{"compound": "ZnCP2", "space_group": "R-3m", "method": "LAK", "atomic volume [Å³ per atom]": 19.4}
{"compound": "ordered Ge0.5Sn2.5C", "space_group": "P3m1", "method": "HSE06", "atomic volume [Å³ per atom]": 22.7}
{"compound": "L12 Pt3Fe", "system": "uniaxial strain ∥ [110]: -1.5%", "method": "MEAM (force field)", "remark": "not the ground state", "atomic volume [Å³ per atom]": 14.1, "measured": "unstrained Pt3Fe (Pm-3m): volume = 14.42 Å³/atom (diffraction)"}
{"compound": "Zn3SnMgO5", "space_group": "Imm2", "method": "HISS", "atomic volume [Å³ per atom]": 12.9}
{"compound": "ZnCr2", "space_group": "I4/mmm", "method": "mBEEF", "remark": "not the ground state; doubtful", "atomic volume [Å³ per atom]": 12.1}
{"compound": "Ca2AuSb", "space_group": "Fm-3m", "method": "PET-MAD-S 1.6 (machine-learned potential)", "atomic volume [Å³ per atom]": 26.2}
{"compound": "Ba2Se3", "space_group": "I41md", "method": "LDA", "atomic volume [Å³ per atom]": 29.6}
{"compound": "CdPb5S6", "space_group": "C2/m", "method": "PET-OMAD-S (machine-learned potential)", "atomic volume [Å³ per atom]": 24.7}
{"compound": "K2ScF5", "space_group": "P4/mmm", "method": "PET-MAD-S 1.6 (machine-learned potential)", "atomic volume [Å³ per atom]": 18.4}
{"compound": "BaPtSn2Si", "space_group": "I4mm", "method": "PBEsol", "atomic volume [Å³ per atom]": 23.8}
{"compound": "A15 Nb3Ga", "space_group": "Pm-3n", "method": "PBEsol", "atomic volume [Å³ per atom]": 16.8, "measured": "volume = 17.21 Å³/atom (diffraction)"}
{"compound": "ZrNa2K2S3Se", "space_group": "Cm", "method": "r2SCAN", "remark": "doubtful: the cells may differ in a second way, such as a distortion that only some of them made, so their differences needn't come from the stated change", "atomic volume [Å³ per atom]": 35.4}
{"compound": "Ga2InAs3", "space_group": "P63mc", "method": "LDA", "atomic volume [Å³ per atom]": 23.9}
{"compound": "InHf4B2P", "space_group": "P-6m2", "method": "r2SCAN+D3(BJ)+SOC", "atomic volume [Å³ per atom]": 17.3}
{"compound": "Zr6Ti4AgAu", "space_group": "I4/mmm", "method": "r2SCAN+rVV10", "atomic volume [Å³ per atom]": 19.9}
{"compound": "VTaC2", "space_group": "Pmmn", "method": "LDA", "atomic volume [Å³ per atom]": 9.7}
{"compound": "CdPb2SSe2", "space_group": "Imm2", "method": "SevenNet-l3i5 (machine-learned potential)", "atomic volume [Å³ per atom]": 26.8}
{"compound": "HfMo4Se9Te", "space_group": "P3m1", "method": "LDA", "atomic volume [Å³ per atom]": 20.0}
{"compound": "Zn3Cd3S4Se2", "space_group": "P3m1", "method": "Stillinger-Weber (force field)", "atomic volume [Å³ per atom]": 23.2}
{"compound": "SbSeCl", "space_group": "C2/m", "method": "r2SCAN+D3(BJ)", "atomic volume [Å³ per atom]": 28.2}
{"compound": "Mo6B3C", "space_group": "Amm2", "method": "r2SCAN+D3(BJ)-ATM+SOC", "atomic volume [Å³ per atom]": 11.2}
{"compound": "ordered BeS0.8Te0.2", "space_group": "I-4m2", "method": "HSE06", "atomic volume [Å³ per atom]": 15.7}
{"compound": "Al2C3N6", "space_group": "R-3c", "method": "LDA", "atomic volume [Å³ per atom]": 10.3}
{"compound": "CsScTe2", "space_group": "R-3m", "method": "SevenNet-l3i5 (machine-learned potential)", "atomic volume [Å³ per atom]": 37.1}
{"compound": "ordered Sn0.75Si0.25O2", "space_group": "Cmmm", "method": "PET-OMAD-S (machine-learned potential)", "atomic volume [Å³ per atom]": 11.0}
{"compound": "TiCu4Te4", "space_group": "I-42m", "method": "PET-OMAD-S (machine-learned potential)", "atomic volume [Å³ per atom]": 23.2}
{"compound": "potassium metagallate", "space_group": "Pna21", "method": "HSE06", "atomic volume [Å³ per atom]": 15.5, "measured": "KGaO2 (Pbca): volume = 15.07 Å³/atom (diffraction)"}
{"compound": "Al3Co", "space_group": "Cmcm", "method": "r2SCAN", "atomic volume [Å³ per atom]": 13.4}
{"compound": "Ga2CoSe4", "space_group": "I-42m", "system": "-0.75% (001) biaxial strain", "method": "PBEsol", "atomic volume [Å³ per atom]": 22.6}
{"compound": "ordered Cd0.2Hg0.8Se0.2Te0.8", "space_group": "R3m", "system": "+1.5% (11-20) biaxial strain", "method": "SOGGA11", "atomic volume [Å³ per atom]": 38.2}
{"compound": "PdLaSi", "space_group": "I41md", "system": "uniaxial strain ∥ [110]: +2.25%", "method": "r2SCAN", "atomic volume [Å³ per atom]": 22.6}
{"compound": "lanthanum ditelluride", "space_group": "C2/m", "method": "LDA", "atomic volume [Å³ per atom]": 34.7, "measured": "LaTe2 (P4/nmm): volume = 31.74 Å³/atom (diffraction)"}